Calculated properties

| formula | case | method | result | experiment |
|---|---|---|---|---|
| β-BiI | - | mBJ | calculated widest gap near the Fermi level 1.047 eV; calculated gap between filled and empty levels 1.047 eV | band gap = 0.14 eV (ARPES on cleaved) |
| SrAu2Al2 | (100) film, about 9 Å thick (on the ordered crystal's own axes) | hybrid DFT (HSE06) | density of states within about 0.2 eV of the Fermi level 0.488 states/eV per atom | - |